cubic AuSr₂Sb in Fm3̄m, #225 was studied in r2SCAN meta-GGA, where its G equals 24 GPa and its Young's modulus equals 60 GPa.
orthorhombic Bi₃Pt₂PdIr₆Hf₆Sc₃Sb₆ in Imm2, #44 was studied in r2SCAN meta-GGA, where its magnetic moment equals 0.00 μ_B/atom.
Within r2SCANh, monoclinic ordered Hg₀.₂Zn₀.₈SiAs₂ in C2, #5 is found to have a calculated E_g of 1.89 eV.
Within r2SCAN meta-GGA, hexagonal BeTiSi in P6₃/mmc, #194 (spin-orbit: if heavy) is found to have an electrical resistivity of a square nanowire 8 nm wide at room temperature (r2SCAN, with any SOC correction) of 29.0 μΩ cm.
Within r2SCAN+U, orthorhombic CrBa₂O₄ in Pnma, #62 is found to have a ΔH_f of -2.77 eV/atom.
tetragonal ordered Cd₀.₅Zn₀.₅I₂ in I4₁cd, #110 (temperature: 300) was studied in Boltzmann equation in r2SCAN+rVV10, where its mean κ_lat at room temperature obtained by solving the phonon Boltzmann equation with r2SCAN force constants equals 0.29 W m-1 K-1, its lattice thermal conductivity along the least conductive direction at room temperature (BTE, r2SCAN) equals 0.28 W m-1 K-1, its lattice thermal conductivity anisotropy ratio κ_max/κ_min at room temperature (BTE, r2SCAN) equals 1.13, its mean relative phonon linewidth at room temperature (dispersion-corrected r2SCAN) equals 3.2 % and its relative coherence contribution to the lattice thermal conductivity at room temperature (dispersion-corrected r2SCAN) equals 37 %.
triclinic Ta₂SiTe₄ in P1̄, #2 was studied in r2SCAN+rVV10, where its magnetic moment equals 0.00 μ_B/atom.
Within r2SCAN meta-GGA, wolframite-type scandium tantalate is found to have a lattice thermal conductivity along the a axis at room temperature from the Boltzmann transport equation with r2SCAN of 9.72 W m-1 K-1, a κ_L along b at room temperature (r2SCAN, phonon BTE) of 6.74 W m-1 K-1, a c-axis lattice thermal conductivity at room temperature from the Boltzmann transport equation with r2SCAN of 11.86 W m-1 K-1, a κ-weighted median phonon MFP (r2SCAN, BTE, 300 K) of 41.7 nm, a κ_L (avg., isotopically pure, 300 K, r2SCAN-BTE) of 9.45 W m-1 K-1 and a four-phonon contribution to the total scattering rate of heat-carrying phonons at room temperature (BTE, r2SCAN) of 3.3 %.
Within perturbation theory (r2SCAN), trigonal ordered Mg₃As₁.₅P₀.₅ in P3̄m1, #164 (temperature: 900, bands: hse06, carriers: electrons, doping: 19) is found to have an ε_∞ (AMSET input) of 8.6.
monoclinic NdAsO₄ (neodymium(III) arsenate) in P2₁/c, #14 was studied in r2SCAN+rVV10, where its ΔH_f equals -2.62 eV/atom.
CoBe6 in R-3 was studied in r2SCAN meta-GGA, where its magnetic moment equals 0.00 μ_B/atom.
hexagonal SiC₃ in P6₃mc, #186 was studied in r2SCAN meta-GGA, where its G equals 73 GPa and its Young's modulus equals 190 GPa.
rhombohedral Bi₂GeSe₄ in R3̄m, #166 was studied in r2SCAN+D4, where its V/N equals 27.4 Å³/atom.
rhombohedral HfMgH₄ in R3̄m, #166 was studied in r2SCAN meta-GGA, where its V/N equals 8.5 Å³/atom.
orthorhombic B₅CN₄ in Immm, #71 (spin-orbit: if heavy) was studied in anisotropic Eliashberg theory in r2SCAN, where its superconducting transition temperature from anisotropic Eliashberg theory in r2SCAN, including any correction for spin-orbit coupling equals 0.0 K.
cubic PtZrSi in F4̄3m, #216 was studied in r2SCAN meta-GGA, where its ΔH_f equals -1.14 eV/atom.
Within r2SCAN meta-GGA, orthorhombic NiSi₃P₄ in Pmn2₁, #31 is found to have a V/N of 17.3 Å³/atom. Experiment gives NiSi3P4 (I-42m) a volume of 17.22 Å³/atom (diffraction).
Within Boltzmann equation in PET-MAD, on a structure that the potential relaxed and DFT didn't, with Li's mass set to 63.5, orthorhombic CdLiKTe₂ in Pnma, #62 (temperature: 300, mass of: Li, mass: 63.5) is found to have a relative coherence contribution to the lattice thermal conductivity at room temperature (BTE, machine-learned potential, mass of one element modified) of 25.95 %, a MLP-BTE ratio of four-phonon to total scattering for heat-conducting modes at room temperature, with the mass of one atomic species altered of 14.2 %, a κ-weighted median phonon MFP at room temperature with mass substitution on one element (Boltzmann transport, ML force field) of 5.4 nm, a lattice thermal conductivity along the a axis at room temperature from the Boltzmann transport equation using a machine learning interatomic potential, with the mass of one element altered of 0.39 W m-1 K-1, a κ_L along b at room temperature (BTE, MLIP, one element's mass modified) of 0.67 W m-1 K-1 and a c-axis κ_L at room temperature (MLIP, phonon BTE, one element's mass modified) of 0.46 W m-1 K-1.
Within r2SCAN+rVV10, orthorhombic AlSb (aluminum antimonide) in Pnnm, #58 is found to have a V/N of 29.8 Å³/atom. As measured, AlSb (F-43m) has a volume of 28.86 Å³/atom (diffraction).
cubic Nb₄Ta₃Hf in Im3̄m, #229 was studied in r2SCAN meta-GGA, where its V/N equals 18.5 Å³/atom.
Within Eliashberg theory (on r2SCAN's linear response, with PBEsol's spin-orbit correction), Li4SnC4 in P-3m1 (spin-orbit: if heavy) is found to have an isotropic Eliashberg T_c (r2SCAN, SOC-corrected where applicable) of 0.0 K, a superconducting transition temperature from anisotropic Eliashberg theory in r2SCAN, including any correction for spin-orbit coupling of 0.4 K, an electron-phonon coupling strength of 0.33, an Allen–Dynes logarithmic average frequency of 26.1 meV, a r2SCAN electronic specific heat coefficient γ, including any spin-orbit correction of 4.12 mJ/(mol K²) and a λ_ep⟨(ħω)²⟩ in r²SCAN, including any correction for spin–orbit coupling of 2538 meV².
Ba4BiNSe in I4mm (temperature: 600, bands: hse06, carriers: holes, doping: 19) was studied in AMSET without the carriers' screening of phonons (r2SCAN's bands fitted to HSE06's, with spin-orbit coupling), where its AMSET thermopower at 600 K for 10¹⁹ cm⁻³ hole doping equals 312 μV K⁻¹, its AMSET power factor S²σ at optimal hole doping at 600 K equals 3.0 μW/(cm K²), its (S²σ)_max for hole doping along the highest-PF axis (AMSET, T = 600 K) equals 4.4 μW/(cm K²), its ratio of the maximum p-type power factor along the best axis to the worst-axis power factor at the same carrier concentration (AMSET, 600 K) equals 28.7 and its peak p-type ZT at 600 K with an assumed lattice thermal conductivity equals 0.16.
The (100) surface of Lu4Ti3O12 in P1 was studied in r2SCAN meta-GGA, where its surface energy σ equals 1.19 J/m².
Within r2SCAN meta-GGA, hexagonal Ni₂SbTe₂ in P6₃/mmc, #194 is found to have a ρ_calc of 7.56 g cm⁻³, an energy relative to competing phases of -36 meV/atom, a cohesion energy of 3.55 eV/atom and a DOS at the Fermi level of 0.44 per eV per atom.